{"compound": "AuSiAs", "space_group": "#216", "method": "DFT (PBEsol)", "remark": "without LO-TO splitting", "top optical phonon [cm-1]": 179}
{"compound": "Cr3TlTe3", "space_group": "P63/m", "method": "SevenNet-l3i5 (machine-learned potential)", "remark": "without LO-TO splitting", "top optical phonon [cm-1]": 322}
{"compound": "InAlN₂", "space_group": "#156", "system": "-0.5% strain applied along the [0001] axis", "method": "DFT (PBEsol)", "remark": "without LO-TO splitting", "top optical phonon [cm-1]": 711}
{"compound": "c-BAs", "measured": "highest zone-centre phonon 698 cm⁻¹ (zinc blende, single crystal, 294 K, Raman spectroscopy)", "method": "PET-OMat-S (machine-learned potential)", "remark": "without LO-TO splitting", "top optical phonon [cm-1]": 686}